Computed values

Experimentally, unstrained In6Se7 (P21) has a volume of 25.55 Å³/atom (diffraction). When In6Se7 [P2_1/m, no. 11] (+0.8% uniaxial strain along [010]) is calculated with PET-OMat-S (machine-learned potential), the volume per atom is 27.3 Å3/atom. When InGaAlP3 [P3m1, no. 156] is calculated with PET-OMat-S (machine-learned potential), the volume per atom is 22.6 Å3/atom. We ran DFT (LDA) on SnPbSeTe [R3m, no. 160] (-2.4% uniaxial strain along [0001]) and found that its volume per atom is 28.5 Å3/atom. We ran PBE+U on LiCo3Al2O8 [R3m, no. 160] and found that its volume per atom is 9.2 Å3/atom. When MoReSn2S8 [P3m1, no. 156] is calculated with PBE+D3(BJ), the volume per atom is 19.6 Å3/atom. When Mg14MoGa [Amm2, no. 38] is calculated with PET-OMat-S (machine-learned potential), the volume per atom is 21.0 Å3/atom. When InAlAsN [Pmm2, no. 25] (+0.75% biaxial strain in the (001) plane) is calculated with DFT-PBE, the volume per atom is 18.9 Å3/atom. When SnGe3Si2N8 [Pm, no. 6] (-0.5% uniaxial strain along [100]) is calculated with DFT-PBEsol, the volume per atom is 12.2 Å3/atom. Measurements on SnO2 (P42/mnm) find a volume of 11.91 Å³/atom (diffraction). When stannic oxide [P6_222, no. 180] is calculated with DFT-PBEsol, the volume per atom is 22.6 Å3/atom. We ran DFT-PBEsol on Ba4ScSbTa2O12 [P4/mmm, no. 123] (-2% uniaxial strain along [110]) and found that its volume per atom is 14.1 Å3/atom. When zinc-blende SiGe is calculated with RPBE, the volume per atom is 22.6 Å3/atom. When Eu7TaSi4 [Pmn21] is calculated with PBE+U, the volume per atom is 28.8 Å3/atom.